First-principles data

manganese vanadium phosphide (MnVP₂) (space group Pmn2₁, orthorhombic), under uniaxial strain of -3% in the [100] direction
functional: PBEsol
cell volume per atom: 12 Å^3/atom

BaSrZr2O6 (space group Fm-3m)
functional: LDA
effective mass of electrons: 0.48 m0

zinc bismuth oxide (ZnBi₂O₆) (space group P4₂/mnm, tetragonal)
functional: SevenNet-l3i5 (machine-learned potential)
Voigt–Reuss–Hill shear modulus: 46.65 GPa
Young's modulus (Voigt–Reuss–Hill average): 123.0 GPa
elastic tensor component C11: 130.8 GPa
elastic tensor component C12: 95.64 GPa
elastic tensor component C13: 87.13 GPa
elastic tensor component C33: 238.7 GPa

Ca2FeNbO6 (space group P4/mmm)
functional: LDA
enthalpy of formation: -3.0 eV/atom

Ge₂VSbSe₅ (space group P3m1, trigonal)
functional: LDA
remark: doubtful: it includes the strain energy of another functional's geometry
enthalpy of formation: -0.3 eV/atom

B₂NP (space group Pmm2, orthorhombic)
functional: PBE+D3(BJ)
cell volume per atom: 12 Å^3/atom

Y₂FeSbO₇ (space group Imma, orthorhombic)
functional: PBE+U
length of lattice vector a: 7.243 Å
lattice constant b: 7.371 Å
c-axis length: 10.30 Å

sylvanite (AuAgTe₄), ε = +1.5% along [010], all other strain components zero
functional: r2SCAN
average distance from each atom to its closest neighbor: 2.713 Å
minimum first-shell distance around Te: 2.688 Å
d_max from Te to its first coordination shell: 3.418 Å

Heusler MnCo2Si (space group Fm-3m)
functional: PBEsol
density of electronic states g(E) within roughly 0.2 eV on either side of the Fermi level: 0.300 states/eV per atom
average vF: 5.208 10⁵ m/s
spin polarization ratio near the Fermi energy: 97.05 %
largest atomic spin magnetic moment: 2.935 Bohr magnetons
ħω_p (directional average): 4.671 eV
directionally averaged resistivity–mean free path product: 12.74 10⁻¹⁶ Ω m²
experiment: ordered moment 3.57 μB (Heusler, for Mn)

Sc2Ge2Te5 (space group P-3m1), -1% biaxial strain in the (0001) plane
functional: r2SCAN+rVV10
effective mass of electrons: 0.53 m0

gallium aluminum arsenide (GaAlAs₂) (space group P3m1, trigonal)
functional: PBEsol+D3(BJ)
theoretical energy band gap: 0.8 eV

magnesium zinc oxide (MgZn₂O₃) (space group Imm2, orthorhombic)
functional: PBEsol
static dielectric constant ε0: 8

WMoO₂S₂ (space group P-6m2, hexagonal)
functional: LDA
cell volume per atom: 14 Å^3/atom

Al₅BN₆ (space group P3m1, trigonal)
functional: PBE
theoretical minimum direct energy gap: 4.224 eV

dicopper tin trisulfide (space group Cc, monoclinic)
functional: PBE
cell volume per atom: 21 Å^3/atom
experiment: volume 20.11 Å³/atom (diffraction)

HfNbNi₂ intermetallic (space group P4/mmm, tetragonal), under an applied pressure of 3 GPa
functional: PBE
electronic density of states at the Fermi level N(EF): 1.035 states/eV per atom

tungsten molybdenum oxide (WMoO₆), isolated sheet
functional: PBE
remark: doubtful
E_vac − E_CBM: 7.5 eV

SnSiC₂ (space group P3m1, trigonal), +2.4% equibiaxial strain in (0001)
functional: RPBE
theoretical energy band gap: 1.2 eV

GeSi₃C (space group R3m, rhombohedral), ε_biax = +3.6% in the (0001) plane, all other strains zero
functional: PBE
density of electronic states g(E) within roughly 0.2 eV on either side of the Fermi level: 0.065 states/eV per atom
strain-induced change in total energy: 26.90 meV atom⁻¹
mean in-plane stress σ∥ (positive = tensile): 6.791 GPa

calcium tin fluoride (CaSnF₄) (space group P4/nmm, tetragonal)
functional: HSE06@PBE
theoretical minimum direct energy gap: 4.549 eV

Mg7Ta (space group Fm-3m)
functional: r2SCAN+rVV10
remark: doubtful
density of electronic states g(E) within roughly 0.2 eV on either side of the Fermi level: 0.336 states/eV per atom

Ni₆SbS₂ (space group I4mm, tetragonal)
functional: PBEsol
cell volume per atom: 13 Å^3/atom

SrPbZrTiO₆ (space group Pmm2, orthorhombic), under uniaxial strain of -1.5% in the [001] direction
functional: SCAN
theoretical minimum direct energy gap: 3.233 eV

tin platinum selenide (Sn₃PtSe₈) (space group P-3m1, trigonal), -1.6% equibiaxial strain in (0001)
functional: r2SCAN+rVV10
lattice strain perpendicular to the (0001) planes: 1.864 %

rutile zinc fluoride, under uniaxial strain of -3% in the [001] direction
functional: LDA
effective mass of electrons: 0.43 m0

Cd₄Hg₂SSe₅ (space group P3m1, trigonal), under uniaxial strain of -0.5% in the [0001] direction
functional: PET-OMat-S (machine-learned potential)
strain-induced change in total energy: 0.129 meV atom⁻¹
axial stress under uniaxial loading (tensile positive): -0.285 GPa

1T-hafnium diselenide (space group P-3m1, trigonal)
functional: optB88-vdW
cell volume per atom: 26 Å^3/atom

KLaRu2Se6 (space group P4/mmm)
functional: PBE
enthalpy of formation: -0.6 eV/atom

cubic perovskite cesium lead fluoride, -1.5% equibiaxial strain in (001)
functional: LDA
cell volume per atom: 21 Å^3/atom
experiment: unstrained CsPbF3 (Pm-3m): volume 22.12 Å³/atom (diffraction)

barium lead oxide (Ba₄PbO₅) (space group I4/mmm, tetragonal)
functional: SevenNet-0 (machine-learned potential)
frequency of the lowest Γ-point optical mode (negative values denote imaginary frequencies): -205.6 cm^-1

LiCu2 (space group P-3m1), on the lattice of LiAg2
functional: r2SCAN
frequency of the lowest Γ-point optical mode (negative values denote imaginary frequencies): 88.88 cm^-1

AlAsO4 (space group I-4)
functional: r2SCAN
enthalpy of formation: -2.2 eV/atom
experiment: AlAsO4 (P3121): formation enthalpy -1431.1 kJ/mol (298.15 K)